First-principles data

La2AlGaO6 (R-3) / PBE+D3(BJ) / computed band gap: 4.35 eV
vacancy-ordered double perovskite Cs2SnCl6 (Fm-3m), (110) surface, 14.6 Å film / HSE06@PBE / computed band gap: 4.04 eV; vs observed: bulk Cs2SnCl6 (vacancy-ordered double perovskite, Fm-3m): band gap = 3.9 eV
In2GaAs3 (P3m1, no. 156), (11-20) face, 10.7 Å slab / HSEsol / computed band gap: 1.23 eV
NbC (P6_3/mmc, no. 194), (0001) face, 8.9 Å slab / PBE / computed band gap: 0.00 eV; vs observed: bulk NbC (Fm-3m): band gap = 0 eV (a metal, no gap)
AuCuSb2 (P-3m1, no. 164) / LDA / computed band gap: 0.00 eV
Ge3C (P-4m2), (100) surface, 16.3 Å film / PBEsol / computed band gap: 0.00 eV
ordered Zr0.75Hf0.25Se2 (Pmm2, no. 25), two-dimensional (2D) nanosheet, 2-layer / HSE06@PBE / computed band gap: 1.69 eV
YScGeSiO7 (P1, no. 1) / GW (G0W0@PBE) / computed band gap: 6.57 eV
ordered Al0.25Ga0.75N (Cm, no. 8), (010) face, 4.7 Å slab / HSEsol / computed band gap: 2.68 eV; vs observed: Al0.25Ga0.75N (alloy): optical gap = 4.2 eV (film, nanostructure, 10 K, approximate absorption edge, waveguide layer in GaN quantum dot heterostructure, photoluminescence excitation)
ordered Ga0.5Al0.5P0.75As0.25 (Cm, no. 8), (010) face, 3.9 Å slab / r2SCAN+rVV10 / computed band gap: 2.31 eV
CoAuInBi (Pmn2_1, no. 31), (010) face, 21.3 Å slab / PBEsol / computed band gap: 0.00 eV
GaAlO3 (R-3, no. 148) / HSE06 / computed band gap: 5.94 eV; vs observed: GaAlO3 (alloy, R-3c): band gap = 6.45 eV (film, XPS energy-loss onset)
Y3C2Br (P-3m1, no. 164), (11-20) face, 5.4 Å slab / PBE / computed band gap: 0.00 eV
orthorhombic Ca2Ge, (010) face, 7.2 Å slab / HSE06 / computed band gap: 0.37 eV
tungstenite (WS2) (P6_3/mmc, no. 194), two-dimensional (2D) nanosheet, 2-layer / HSE06 / computed band gap: 2.05 eV; vs observed: WS2 (P63/mmc): band gap = 2.19 eV (film, 2 layers, UPS and inverse photoemission)
wurtzite CdTe (P63mc) / r²SCAN / computed band gap: 1.10 eV; vs observed: CdTe (P63mc): band gap = 1.47 eV (film, UV-Vis absorption)
ordered Al0.5In1.5O3 (R3, no. 146) / PBEsol+D3(BJ) / computed band gap: 1.50 eV
GaAlS3 (C2/m, no. 12), (001) face, 6.9 Å slab / HSE06@PBE / computed band gap: 2.85 eV
Ca2Pd2In (C2/c, no. 15) / PBEsol / computed band gap: 0.00 eV
Mg3STe2 (P-3m1, no. 164), (11-20) face, 6.0 Å slab / WC / computed band gap: 0.00 eV
rutile-type SiO2 / PBE+D4 / computed band gap: 5.05 eV; vs observed: optical gap = 8.75 eV (single crystal, 290 K, optical absorption threshold)
ferroelectric LiNbO3 (R3c, no. 161) / LDA / computed band gap: 3.46 eV; vs observed: optical gap = 3.79 eV
MgAg (R-3m), (10-10) surface, 6.1 Å film / PBE / computed band gap: 0.00 eV; vs observed: bulk MgAg (Pm-3m): band gap = 0 eV (metallic, no gap)
AgCuAl, (100) film, about 8 Å thick / LDA / computed band gap: 0.00 eV
Zn2SeTe (Pmn21), (100) surface, 8.3 Å film / HSE06@PBE / computed band gap: 3.00 eV; vs observed: bulk ZnSe0.5Te0.5 (alloy, F-43m): band gap = 2.3 eV
rock-salt YbO / HSE06 (remark: 4f levels left out) / computed band gap: 5.04 eV; vs observed: YbO (Fm-3m): band gap = 0.25 eV (film, optical absorption)
cubic Na3SbSe4 (I-43m), (001) surface, 18.5 Å film / PBE0@PBE / computed band gap: 2.68 eV
ordered Si0.5Ge0.5 (P-3m1, no. 164), (11-20) face, 5.9 Å layer with hydrogen surface passivation / HSE06 / computed band gap: 2.64 eV; vs observed: Si0.5Ge0.5 (alloy, amorphous): optical gap = 1.45 eV (film, hydrogenated a-Si,Ge:H, about 50 at.% Ge, glow discharge, Tauc plot)
r-BN (R3m), sheet, 1 layer / non-SCC DFTB+LJ (tight binding) / computed band gap: 3.94 eV; vs observed: BN (R3m): optical gap = 6.15 eV (film, 1 layer, 4 K, deep-UV reflectance contrast)
Ga6AlInN8 (Cm) / LDA / computed band gap: 1.47 eV
hexagonal Ti3Sn, (0001) face, 7.1 Å slab / AM05 / computed band gap: 0.00 eV
HfO2 (P42/nmc) / r²SCAN / computed band gap: 5.10 eV; vs observed: HfO2 (amorphous): band gap = 5.7 eV (electron energy loss spectroscopy)